Computed values

YZrO2 in P4/mmm, #123
functional: MACE-MPA-0 (machine-learned potential)
C44: 15.08 GPa
VRH Poisson's ratio: 0.424

AgAlS2 in R-3m
functional: B1WC
calculated lowest direct band-gap energy E_dir: 3.296 eV
experimental value: AgAlS2 (I-42d): band gap 3.13 eV (single crystal, room-temperature gap)

Hf2NbC3 in P-3m1, #164
functional: LAK
remark: doubtful: it includes the strain energy of another functional's geometry
ΔEf: -0.95 eV per atom

CdZn5Se2Te4 in P3m1
functional: PBEsol+U
calculated lowest direct band-gap energy E_dir: 0.658 eV

ordered BaTeSe0.5S0.5 in P1, #1, +2.4% (001) biaxial strain
functional: DSH+SOC
calculated lowest direct band-gap energy E_dir: 1.861 eV

MgYAl4 in P-3m1, #164
functional: r2SCAN
basal-plane ρe-ph at 300 K: 23.33 μΩ·cm
c-axis electron-phonon resistivity at 300 K: 29.38 μΩ·cm
EPC constant λ: 0.368
conduction-electron mean free path at 300 K: 7.901 nm

VZr2Se5S in Cm
functional: PBEsol+DMFT
maximum long-time d-shell magnetic moment in the paramagnetic phase: 1.240 μB
maximum equal-time d-shell moment: 2.044 μB
mass enhancement factor: 2.059

Ta5NbC2N4 in Amm2
functional: AM05
DOS within ~0.4 eV of EF: 0.245 states/eV per atom

Zr5Al2 in C2/m, #12, under an applied pressure of 6 GPa
functional: EAM (force field)
remark: without LO-TO splitting
ω_max(Γ): 239 cm^-1

ZnAlPSe in R3m
functional: LDA
hole effective mass (harmonic mean over directions): 0.294 m_0

K4AuBr2Cl in P2/m, #10, lattice parameters set to Rb4AuBr2Cl values
functional: r2SCAN
mean nearest-neighbour (NN) spacing: 3.404 Å
average nearest-neighbor distance at the 6-coordinate K site: 3.430 Å

Ag2CdSnS4 in I-42m
functional: r2SCAN
remark: without LO-TO splitting
ω_max(Γ): 336 cm^-1